DFT results

formula	space group	case	method	result
niobium vanadium telluride Nb4VTe4	I4/m, #87	-	r2SCAN	volume 23.2 Å³ per atom
lithium magnesium tantalum oxide LiMgTaO4	P4122, #91	-	r2SCAN	density 5.87 g/cm³; energy above competing phases 15 meV/atom; cohesive energy 6.17 eV/atom
Mg23RuMo8O48	P1	-	HSE06	calculated band gap with spin-orbit coupling 2.30 eV; density 4.37 g/cm³; energy above competing phases 71 meV/atom
SnB3O6	P21/c, #14	-	r2SCAN	bulk modulus 21 GPa
strontium lead sulfide SrPb2S3	C2/m, #12	-	r2SCAN+rVV10	volume 26.7 Å³ per atom
K4TlVMo2O12	P-3, #147	-	r2SCAN	formation energy -2.12 eV per atom
ScTi3Sn7SbO16	C2/m, #12	-	PBEsol	formation energy -2.10 eV per atom
calcium cadmium oxide Ca13Cd4O17	P4/mmm, #123	-	HSE06	calculated band gap 2.66 eV
K6In2NHS5	P1, #1	-	r2SCAN+rVV10	calculated band gap 2.65 eV
intermetallic Ag3Hg	P2/m, #10	-	r2SCAN	net magnetic moment 0.00 μB per atom
tantalum molybdenum carbide TaMoC	P31m, #157	-	r2SCAN	shear modulus 155 GPa; Young's modulus 396 GPa
Li3Co2Fe3O8	Im-3m	-	r2SCAN+U	bulk modulus 147 GPa
InAlO3	Pnma	-	HSE06	calculated least direct gap 4.42 eV
CsHf3Te3	P63/m	(11-20) surface	r2SCAN+rVV10	work function 3.55 eV
strontium zirconium oxide Sr6ZrO8	Fm-3m, #225	-	PBEsol ΔSCF, scaled to measurement	estimated energy of Ce³⁺'s lowest 4f-5d absorption 2.68 eV
calcium iridium silicide CaIr2Si2	Pnma, #62	-	r2SCAN	net magnetic moment 0.00 μB per atom
tantalum niobium tungsten silicide Ta4Nb3WSi16	P222, #16	(111) slab	r2SCAN	surface energy 1.96 J/m²
Mg2Sn3Se5S3	P213, #198	-	HSE06	calculated least direct gap 1.45 eV
bismuth thorium nitride BiTh3N3	C2/m, #12	-	r2SCAN	volume 22.0 Å³ per atom
intermetallic Mo3OsPt2	P4/mmm, #123	-	r2SCAN	density 15.96 g/cm³; energy above competing phases 65 meV/atom; cohesive energy 6.24 eV/atom; states at Fermi level 0.54 per eV per atom
yttrium palladium germanide Y2PdGe6	C2/m, #12	(110) slab	r2SCAN	surface energy 1.15 J/m²
thallium cadmium oxide Tl2CdO2	P-3m1, #164	-	r2SCAN	formation energy -0.89 eV per atom
U2GeSe	C2/c, #15	-	r2SCAN+D4	density 10.30 g/cm³; energy above competing phases -80 meV/atom; states at Fermi level 0.36 per eV per atom
intermetallic Li2Ir2Zn3Ga	Pn-3m, #224	-	r2SCAN	shear modulus 46 GPa; Young's modulus 124 GPa